Simulation summary

At the DFT (PBEsol) level, Y6As2P3Te in C2/m shows a volume of 24 Å³/atom.

At the MS-PBEl level, Ta3Nb2CrC6 in P3m1 (ε_[1-100] = -3%, uniaxial) shows a density of states within about 0.4 eV of the Fermi level of 0.314 states/eV per atom, a spin polarisation near the Fermi level of 2.28 % and a largest spin moment on one atom of 2.197 μB.

At the vdW-DF-C09 level, Mo4CrSi3 in I4/mcm shows a density of states within about 0.4 eV of the Fermi level of 0.702 states/eV per atom.

At the HSE06 hybrid DFT level, KNaZnCdSbP in P3m1 shows an onset of strong absorption (10 per μm) of 1.962 eV, a reflectance at 589 nm of 30.54 %, a refractive index at 589 nm of 3.368, an extinction coefficient at 589 nm of 0.561, a refractive index at 193 nm of 1.283 and an extinction coefficient at 193 nm of 1.499.

At the PET-OMat-S (machine-learned potential) level, MnPtCoSn in F-43m (4 GPa) shows a volume of 15 Å³/atom.

According to r2SCAN meta-GGA, B19 TiPd has a density of states within about 0.4 eV of the Fermi level of 1.075 states/eV per atom.

Experiment gives La3Cu3Sb4 (I-43d) at ambient pressure a = 9.83 Å. According to DFT (PBEsol), La3Cu3Sb4 in I-43d (2 GPa) has a lattice constant a of 9.670 Å, a density of 8.040 g/cm³, a mean distance to the nearest neighbour of 2.772 Å, a shortest distance from Cu to its first shell of neighbours of 2.692 Å, a longest distance from Cu to its first shell of neighbours of 2.961 Å and a change in volume of -2.364 %.

At the DFT (PBEsol) level, MnNi2As in P4/mmm (under biaxial strain of -2.4% in the (001) plane, other dimensions fixed) shows a mean distance to the nearest neighbour of 2.464 Å, a shortest distance from Ni to its first shell of neighbours of 2.464 Å and a longest distance from Ni to its first shell of neighbours of 2.519 Å.

At the r2SCAN meta-GGA level, MoNiB2 in Pnma shows a lattice constant a of 5.289 Å, a lattice constant b of 3.112 Å, a lattice constant c of 8.981 Å, a density of 7.920 g/cm³ and a mean distance to the nearest neighbour of 1.971 Å.

According to r2SCAN+D3(BJ), Ti3SSe5 in Cm (lattice parameters set to Sn3SSe5 values) has a mean distance to the nearest neighbour of 2.540 Å and a mean distance from the Ti site to its 6 nearest neighbours of 2.599 Å.

According to PBEsol+DMFT, VPt3 in Pm-3m (+3% biaxial strain in the (001) plane) has a largest lasting moment of a d shell in the paramagnet of 1.368 μB, a largest instantaneous moment of a d shell of 2.222 μB and a mass enhancement of the quasiparticles of 2.089.

According to r2SCAN+D3(BJ), XeCl4 in I4/m (4 GPa) has a volume of 27 Å³/atom.

According to r2SCAN meta-GGA, NiAs-type magnesium telluride (ε_[11-20] = +2%, uniaxial) has an electron effective mass of 0.29 m_e.

According to DFT (PBEsol), CaCrNiAs2 in I-4m2 (spins 120° spiral) has a volume of 17 Å³/atom.

At the MS-B86bl level, Ba2HgP2 in Cmc21 (remark: doubtful: it includes the strain energy of another functional's geometry) shows a formation energy of -0.9 eV/atom.

According to PET-OMAD-S (machine-learned potential), K2Mg2SbBi in P4mm has an elastic constant C44 of 10.68 GPa, a Poisson's ratio (Hill average) of 0.236, a longitudinal speed of sound in a polycrystal of 3.116 km/s, a transverse speed of sound in a polycrystal of 1.832 km/s and an elastic Debye temperature of 190.5 K.

At the r2SCAN meta-GGA level, CoPdAs in Pnma shows a volume of 13 Å³/atom.

According to DFT (PBEsol), Hf2Zn3Si in Fmmm has a formation energy of -0.4 eV/atom.

At the r2SCAN meta-GGA level, HfScCu2Si2 in P2_1/m shows a lattice constant a of 6.477 Å, a lattice constant b of 3.926 Å, a lattice constant c of 7.201 Å, a density of 7.378 g/cm³, a mean distance to the nearest neighbour of 2.497 Å and a β of the conventional cell of 90.47 °.

According to N12, ScNi2Si3 in I4/mmm (ε_[100] = +3%, uniaxial) has a volume of 14 Å³/atom.

According to HSE06 hybrid DFT, Cd2SbPO6 in Cmcm has a computed smallest direct gap of 4.012 eV and a hole mass (harmonic mean over directions) of 3.909 m_e.

According to DFT (PBEsol), WMoC in Pca2_1 (uniaxial [001] strain of +1.6%, laterally clamped) has a computed band gap of 0.0 eV.

According to PET-OMat-S (machine-learned potential), RbPbIBr2 in Cmc2_1 has a volume of 41 Å³/atom.

According to GFN1-xTB (tight binding), Pb3HgTe4 in P1 (P1 atomic arrangement with 46% mixed pairs) (remark: doubtful) has a shear modulus (Hill average) of 43.70 GPa, a Young's modulus (Hill average) of 112.2 GPa, a highest zone-centre vibration of the computed cell of 160.8 cm⁻¹, an energy relative to the C2/m order of 1.961 meV/atom, a Poisson's ratio (Hill average) of 0.284 and a longitudinal speed of sound in a polycrystal of 3.929 km/s.